Formula, Space group, measured, Functional, Remark, Result
Tl3MgCd2F9, P-3m1, -, HSE, -, calculated least direct gap 5.28 eV; calculated band gap with spin-orbit coupling 5.07 eV; calculated least direct gap with spin-orbit coupling 5.12 eV
SrCuZn(PO4)2, P-1, -, HSE, -, calculated least direct gap 4.27 eV
C10H24Br3HgN, P-1, -, HSE, -, calculated least direct gap 3.98 eV; calculated band gap with spin-orbit coupling 3.90 eV; calculated least direct gap with spin-orbit coupling 3.90 eV
K2NiSnO4, C2, -, r²SCAN+U, -, calculated least direct gap 2.19 eV; calculated band gap with spin-orbit coupling 2.12 eV
CoSiF6·6H2O, P-1, -, HSE, -, calculated least direct gap 5.12 eV
YAg7F12, P-1, -, HSE, -, calculated least direct gap 1.85 eV
Rb2MgZnF6, Fm-3m, -, HSE, -, calculated least direct gap 8.25 eV; calculated band gap with spin-orbit coupling 8.24 eV
PbHg2F8, I-42m, -, HSE, -, calculated least direct gap 2.51 eV; calculated band gap with spin-orbit coupling 1.82 eV; calculated least direct gap with spin-orbit coupling 2.34 eV
NaAgCeCl6, P-31c, -, HSE, -, calculated least direct gap 2.11 eV; calculated band gap with spin-orbit coupling 1.95 eV; calculated least direct gap with spin-orbit coupling 1.95 eV
HfB2O5, P21/c, -, HSE, -, calculated least direct gap 6.42 eV; calculated band gap with spin-orbit coupling 6.27 eV; calculated least direct gap with spin-orbit coupling 6.42 eV
AgBSe2, P-1, -, HSE, -, calculated least direct gap 1.67 eV; calculated band gap with spin-orbit coupling 1.65 eV
Ca2CdAs2, Cmc21, band gap 1.0 eV (UV/vis absorption), HSE, -, calculated least direct gap 1.63 eV; calculated band gap with spin-orbit coupling 1.58 eV
C6H16CdN2O11, C2/c, -, HSE, -, calculated least direct gap 5.33 eV; calculated band gap with spin-orbit coupling 5.30 eV
Eu5Ta4O15, P-3m1, -, HSE, -, calculated least direct gap 1.23 eV
KLiPbO3, P21/m, -, HSE, -, calculated least direct gap 2.81 eV; calculated band gap with spin-orbit coupling 2.70 eV; calculated least direct gap with spin-orbit coupling 2.83 eV
Sr2MnGaO5, Ima2, -, GW (G₀W₀@r²SCAN), -, calculated least direct gap 3.02 eV; calculated band gap with spin-orbit coupling 2.78 eV; quasiparticle weight at valence top 0.72; quasiparticle weight at conduction bottom 0.70
C6H4N2O4, P21/c, -, HSE, -, calculated least direct gap 3.51 eV; calculated band gap with spin-orbit coupling 3.49 eV
Cs2CuCl2F4, I4/mmm, -, HSE, -, calculated least direct gap 2.69 eV
Fr2NaRhF6, Fm-3m, -, HSE, -, calculated least direct gap 4.38 eV; calculated band gap with spin-orbit coupling 4.27 eV; calculated least direct gap with spin-orbit coupling 4.27 eV
Tl3Zn2SnF9, P-3m1, -, HSE, -, calculated least direct gap 3.90 eV; calculated band gap with spin-orbit coupling 3.68 eV; calculated least direct gap with spin-orbit coupling 3.68 eV
KMnSb, P4/nmm, -, HSE, -, calculated least direct gap 1.77 eV; calculated band gap with spin-orbit coupling 1.66 eV
Tl3CeBi2S6, C2/m, -, HSE, -, calculated least direct gap 1.92 eV
CsZnScTe3, Cmcm, -, r²SCAN+rVV10, -, calculated least direct gap 1.24 eV; calculated band gap with spin-orbit coupling 1.00 eV
InSe3, P1, -, HSE, -, calculated least direct gap 1.42 eV; calculated band gap with spin-orbit coupling 1.38 eV
VSe, P63/mmc, -, GW (G₀W₀@r²SCAN), -, calculated least direct gap 1.84 eV; calculated band gap with spin-orbit coupling 1.78 eV; quasiparticle weight at valence top 0.69; quasiparticle weight at conduction bottom 0.68
K2UCl8, C2/m, -, r²SCAN+rVV10, -, calculated least direct gap 0.39 eV; calculated band gap with spin-orbit coupling 0.28 eV
C14H13IN2O5, Cc, -, HSE, -, calculated least direct gap 4.04 eV; calculated band gap with spin-orbit coupling 3.97 eV; calculated least direct gap with spin-orbit coupling 3.98 eV
LiSr3OsO6, R-3c, -, r²SCAN, -, calculated least direct gap 1.53 eV; calculated band gap with spin-orbit coupling 1.20 eV
cubic CsMgPO4·6H2O, -, -, HSE, -, calculated least direct gap 6.46 eV; calculated band gap with spin-orbit coupling 6.44 eV
LaBi3Se6, P21/m, -, r²SCAN+rVV10, -, calculated least direct gap 1.33 eV; calculated band gap with spin-orbit coupling 0.58 eV
BiP4O12, C2/c, -, HSE, -, calculated least direct gap 1.28 eV; calculated band gap with spin-orbit coupling 0.75 eV
Cs2KErF6, I4/m, -, r²SCAN, 4f levels left out, calculated least direct gap 7.62 eV